- BaCaNi (space group P2_1/m), +1% uniaxial strain along [100]: HSE calculated band gap Eg 0.00 eV
- rock-salt ScS, +3.6% uniaxial strain along [110], other dimensions held: HSEsol calculated band gap Eg 0.00 eV; vs expt.: unstrained ScS (Fm-3m): band gap = 0 eV (metallic, no gap)